Calculated properties

rhombohedral Sn₃TeS₈ [R-3m, No. 166] by r²SCAN and r²SCAN+rVV10 => static ε_r 25.5
ZnNiP4O12 [C2/c] by r²SCAN+U and HSE06 => static ε_r 6.1
rhombohedral Mg₂MnWO₆ [R3, No. 146] by r²SCAN+U and HSE06 => static ε_r 16.3
cubic Nb₃Sb₂Te₅ [I-43m, No. 217] by r²SCAN => static ε_r 24.2
La2MgTiO6 [R-3] by r²SCAN (remark: has imaginary modes) => static ε_r 45.0; vs expt.: La(Mg0.5Ti0.5)O3 (alloy, P21/c): static permittivity 27 (ceramic, at microwave frequency, sol-gel derived)
rhombohedral magnesium telluride [R-3m, No. 166] by r²SCAN and r²SCAN+rVV10 => static ε_r 6.8; vs expt.: MgTe (β, wurtzite, P63mc): static permittivity 6.1
orthorhombic Sr₂BiAlS₅ [Cmc2₁, No. 36] by r²SCAN => static ε_r 20.7
hexagonal Mn₃TiO₈ [P6₃mc, No. 186] by r²SCAN+U and HSE06 => static ε_r 18.8
monoclinic Ba₃OSe₂ [C2/c, No. 15] by r²SCAN and r²SCAN+rVV10 => static ε_r 14.2
cubic Ag₃NbS₄ [P-43m, No. 215] by r²SCAN and r²SCAN+rVV10 => static ε_r 5.2
Fe2OF3 [Amm2] by r²SCAN+U and HSE06 => static ε_r 11.0
monoclinic perovskite bismuth manganite [C2/c, No. 15] by r²SCAN+U and PBEsol+U => static ε_r 41.5; vs expt.: static permittivity 30 (monoclinic perovskite, ceramic, dielectric spectroscopy with THz and IR spectra)
orthorhombic YBi₃V₄O₁₆ [C222, No. 21] by r²SCAN => static ε_r 33.6
monoclinic RbCO₂N₄ [C2/c, No. 15] by r²SCAN => static ε_r 6.5
monoclinic potassium 5-azidotetrazolate [P2₁/c, No. 14] by r²SCAN => static ε_r 4.3
orthorhombic BaCuTe₂O₇ [Ama2, No. 40] by r²SCAN and HSE06 => static ε_r 13.6